{"formula": "Y4Co", "sg": "Fdd2", "xc": "DFT-r2SCAN", "saturation magnetization [T]": 0.066, "spin polarisation at the Fermi level [%]": 44}
{"formula": "EuBi3O4Cl4", "sg": "Pmm2", "xc": "r2SCAN+rVV10", "saturation magnetization [T]": 0.32}
{"formula": "Cs2VOF4·H2O", "sg": "C2/c", "xc": "r2SCAN+U", "saturation magnetization [T]": 0.067}
{"formula": "HfMn3B2", "sg": "P6/mmm", "xc": "DFT-r2SCAN", "saturation magnetization [T]": 1.00, "spin polarisation at the Fermi level [%]": -37}
{"formula": "FeRh2Pd", "sg": "R-3m", "xc": "DFT-r2SCAN", "saturation magnetization [T]": 0.90, "spin polarisation at the Fermi level [%]": 20}
{"formula": "SrSi (strontium monosilicide)", "sg": "Immm", "xc": "DFT-r2SCAN", "saturation magnetization [T]": 0.017, "spin polarisation at the Fermi level [%]": -10}
{"formula": "Rb4LiZn3F12", "sg": "Im-3m", "xc": "DFT-r2SCAN", "saturation magnetization [T]": 0.042, "spin polarisation at the Fermi level [%]": -99}
{"formula": "FrN4", "sg": "P6/mmm", "xc": "r2SCAN+rVV10", "saturation magnetization [T]": 0.11, "spin polarisation at the Fermi level [%]": 86}
{"formula": "V11W2", "sg": "R-3m", "xc": "DFT-r2SCAN", "saturation magnetization [T]": 0.023, "spin polarisation at the Fermi level [%]": 0.0}
{"formula": "CrFe7", "sg": "Fm-3m", "xc": "DFT-r2SCAN", "saturation magnetization [T]": 1.85, "spin polarisation at the Fermi level [%]": -81}
{"formula": "Tl5Np2Cl12", "sg": "P1", "xc": "r2SCAN+U", "saturation magnetization [T]": 0.12}
{"formula": "Na2TlNpCl6", "sg": "R3", "xc": "r2SCAN+rVV10", "saturation magnetization [T]": 0.16}
{"formula": "K2BaMnV2O8", "sg": "P-3m1", "xc": "r2SCAN+U", "saturation magnetization [T]": 0.28}
{"formula": "Li3Pu2TiS6", "sg": "C2/m", "xc": "DFT-r2SCAN", "saturation magnetization [T]": 0.54}
{"formula": "Ca2Ir2O7", "sg": "Fd-3m", "xc": "DFT-r2SCAN", "saturation magnetization [T]": 0.080, "spin polarisation at the Fermi level [%]": -51}
{"formula": "AgPuSe2", "sg": "P-421m", "xc": "r2SCAN+rVV10", "saturation magnetization [T]": 0.57}
{"formula": "Co2GaGe", "sg": "P4/mmm", "xc": "DFT-r2SCAN", "saturation magnetization [T]": 0.36, "spin polarisation at the Fermi level [%]": 24}
{"formula": "Eu2TiF8", "sg": "C2/m", "xc": "DFT-r2SCAN", "saturation magnetization [T]": 1.01, "spin polarisation at the Fermi level [%]": 100}
{"formula": "Sr3Cr2O8", "sg": "P-1", "xc": "r2SCAN+U", "saturation magnetization [T]": 0.13, "experimental value": "Sr3Cr2O8 (monoclinic, orbitally ordered, C2/c): saturation moment per atom = 0.1515 μB (single crystal, in a saturating field, 1.5 K, pulsed high-field magnetisation)"}
{"formula": "Sc2Ni2Rh4B", "sg": "I4/mmm", "xc": "DFT-r2SCAN", "saturation magnetization [T]": 0.18, "spin polarisation at the Fermi level [%]": -41}
{"formula": "La2CoIr4As3", "sg": "P-4m2", "xc": "DFT-r2SCAN", "saturation magnetization [T]": 0.16, "spin polarisation at the Fermi level [%]": -24}
{"formula": "Mg2HfCo9", "sg": "R-3m", "xc": "DFT-r2SCAN", "saturation magnetization [T]": 1.04, "spin polarisation at the Fermi level [%]": -59}
{"formula": "Li2AlF6", "sg": "P42/mnm", "xc": "DFT-r2SCAN", "saturation magnetization [T]": 0.13, "spin polarisation at the Fermi level [%]": -100}
{"formula": "Sr2CuF8", "sg": "P-1", "xc": "DFT-r2SCAN", "saturation magnetization [T]": 0.078}